Calculated properties

Calculations on ordered RbCuSe0.5Te0.5 in P-6m2, no. 187 with WC (remark: doubtful: the gap is so narrow that the bands may be crossed or inverted) yield a calculated bandgap energy of 0.0 eV.

Calculations on B1 aluminium nitride (-1% isotropic strain within the (110) plane) with PBEsol+D3 yield a calculated lowest direct bandgap of 5.991 eV. Experimentally, AlN (F-43m) has a smallest direct gap of 5.93 eV (film, spectroscopic ellipsometry).

Calculations on Hg3As2BrCl in P1, no. 1 with LDA yield an electron band mass of 0.17 m_0.

Calculations on stannite-type Cu2HgSiTe4 (under uniaxial strain of -0.8% in the [100] direction) with PET-OMat-S (machine-learned potential) (remark: without LO-TO splitting) yield a top zone-centre optical mode of 335 cm⁻¹.

Calculations on ordered Mg1.5Zn0.5SiO4 in Cm, no. 8 (under uniaxial strain of +3% in the [001] direction, other dimensions fixed) with rigid-ion Morse (force field) yield a minimum optical phonon frequency ω_min at the Γ point (imaginary modes negative) of 67.76 cm⁻¹.

With HSE06+BSE, we obtain for Na2ScF5 in Immm, no. 71 (at a pressure of 6 GPa) an Eb (lowest direct exciton) of 3.004 eV, an energy of the first bright exciton of 6.376 eV and a RI at 589 nm (incl. excitons) of 1.477.

Calculations on Ca6Al2C in C2/m, no. 12 with r²SCAN yield a heat of formation of 0.0 eV/atom.

Calculations on Hf2SnSSe5 in Cm, no. 8 (under uniaxial strain of +1% in the [010] direction) with PET-OMat-S+D3(BJ) (machine-learned potential) yield an elastic strain energy of 0.705 meV atom⁻¹ and a uniaxial stress σ (positive in tension) of 0.916 GPa.

Calculations on ordered Mg0.2Hg0.8Se0.4Te0.6 in R3m, no. 160 with PBEsol (remark: without LO-TO splitting) yield a top zone-centre optical mode of 258 cm⁻¹.

Calculations on LaCd3Al2 in P6/mmm, no. 191 with PBEsol yield a c33 of 124.6 GPa, a c44 of 33.26 GPa, a free-carrier plasma energy averaged over all directions of 4.702 eV, an intraband plasma energy for polarisation parallel to the basal plane of 4.668 eV, a c-axis Drude plasma frequency of 4.768 eV and a direction-averaged ρλ of 14.10 10⁻¹⁶ Ω m².

With MACE-MPA-0 (machine-learned potential), we obtain for V5Fe in P4/mmm, no. 123 (lattice parameters set to Ta5Fe values) (remark: without LO-TO splitting) a top zone-centre optical mode of 137 cm⁻¹.

Calculations on Ti2CrN in R-3m, no. 166 with HSE06 (remark: doubtful) yield a heat of formation of -0.8 eV/atom.

With PBEsol, we obtain for ordered Mg0.5Zn0.5S in P3m1, no. 156 (under uniaxial strain of +2% in the [1-100] direction) (remark: without LO-TO splitting) a top zone-centre optical mode of 364 cm⁻¹.

Calculations on PdCu2Al in P4/mmm, no. 123 with PBEsol yield a c13 of 139.0 GPa, a c33 of 210.8 GPa, a c44 of 87.04 GPa and a Poisson's ratio (Hill) of 0.342.

With r²SCAN, we obtain for ordered W2Al0.75Ga0.25 in Immm, no. 71 an average bond length from Ga to its 10 closest atoms of 2.768 Å.

With PET-OMat-S (machine-learned potential), we obtain for As2Te2Se in P2_1/m, no. 11 a heat of formation of 0.0 eV/atom.

With r²SCAN, we obtain for TaAgPd in Ama2, no. 40 (remark: doubtful: the reference from which the result counts may be unsound) a mixing energy relative to TaPd2 and TaAg2 in the Cmcm structure of -16.05 meV atom⁻¹.

With WC, we obtain for PbHgSSe in P3m1, no. 156 a volume per atom of 28 Å³ per atom.

With MACE-MPA-0+D3(BJ) (machine-learned potential), we obtain for AcZn2VN4 in I-42m, no. 121 a bulk modulus of 141 GPa.

Calculations on manganese gallium sulfide in I-4, no. 82 (+1.5% isotropic strain within the (001) plane) with r²SCAN yield a magnetic moment of 0.7 μB/atom.

With HSE06, we obtain for HfCuGa2 in P4/mmm, no. 123 a c13 of 77.14 GPa, a c33 of 213.7 GPa, a c44 of 84.38 GPa, a Poisson's ratio (Hill) of 0.246, a polycrystalline longitudinal elastic wave velocity vl of 4.683 km s⁻¹ and a vt (polycrystal) of 2.716 km s⁻¹.

Calculations on Ti3Co2PtGe3 in R32, no. 155 with PET-OMat-S (machine-learned potential) yield a bulk modulus of 160 GPa.

With HSE06, we obtain for In4NAs3 in Pmm2 a DOS near EF (about ±0.4 eV) of 0.029 states/eV per atom.

Calculations on Ni3PdZn8 in Pm-3m, no. 221 with MACE-MPA-0 (machine-learned potential) yield a minimum optical phonon frequency ω_min at the Γ point (imaginary modes negative) of 58.32 cm⁻¹.